Benchmark for KMgBi (P4/nmm)

### Band gap
| source | value | notes |
|---|---|---|
| DD-r2SCANH with spin-orbit coupling | 0.82 eV | calculated |
| PBE0 | 1.63 eV | calculated |
| HSEsol | 1.00 eV | calculated |
| mTASK | 2.91 eV | calculated |
| DFT (PBEsol) | 0.46 eV | calculated |
| G0W0 with spin-orbit coupling | 0.86 eV | calculated |
| HSE06@PBE | 1.07 eV | calculated |
| GW (G0W0@PBE) | 0.85 eV | calculated |
| PBE+D3 | 0.44 eV | calculated |
| GW (G0W0@r2SCAN) | 1.31 eV | calculated |
| hybrid DFT (HSE06) | 1.00 eV | calculated |
| DFT (r2SCAN) | 0.96 eV | calculated |
| DFT (PBE) | 0.46 eV | calculated |
| DFT-LDA | 0.53 eV | calculated |
| measured | 0.02 eV | single crystal, 5.2 K, scanning tunnelling spectroscopy |

### Lattice constant a
| source | value | notes |
|---|---|---|
| DFT (r2SCAN) | 4.899 Å | calculated |
| hybrid DFT (HSE06) | 4.898 Å | calculated |
| DFT (PBEsol) | 4.865 Å | calculated |
| DFT (PBE) | 4.933 Å | calculated |
| measured | 4.881 Å | - |
| measured | 4.881 Å | 295 K, powder X-ray diffraction |

### Lattice constant c
| source | value | notes |
|---|---|---|
| DFT (PBEsol) | 8.349 Å | calculated |
| DFT (r2SCAN) | 8.398 Å | calculated |
| hybrid DFT (HSE06) | 8.447 Å | calculated |
| DFT (PBE) | 8.477 Å | calculated |
| measured | 8.382 Å | - |
| measured | 8.377 Å | 295 K, powder X-ray diffraction |

### Lattice thermal conductivity at 300 K
| source | value | notes |
|---|---|---|
| DFT (PBEsol) | 2.387 W/(m K) | calculated |
| PET-MAD-S 1.6 (machine-learned potential) | 2.887 W/(m K) | calculated |
| r2SCAN+rVV10 | 3.2 W/(m K) | calculated |
| DFT (r2SCAN) | 2.858 W/(m K) | calculated |
| Boltzmann equation in r2SCAN | 2.8 W/(m K) | calculated |
| measured | 0.929 W/(m K) | thermal conductivity, single crystal, along c, 300 K, steady-state heater and sink |

### Debye temperature
| source | value | notes |
|---|---|---|
| DFT (r2SCAN) | 182.7 K | calculated |
| PBEsol+SOC | 171.7 K | calculated |
| PET-OMAD-S (machine-learned potential) | 170.1 K | calculated |
| RPBE | 165.6 K | calculated |
| r2SCAN+rVV10 | 185 K | calculated |
| PW91 | 174.9 K | calculated |
| DFT-LDA | 186.4 K | calculated |
| PET-OMat-S (machine-learned potential) | 167.5 K | calculated |
| DFT (PBEsol) | 177.1 K | calculated |
| measured | 212 K | single crystal, calorimetric, T^3 term of heat capacity |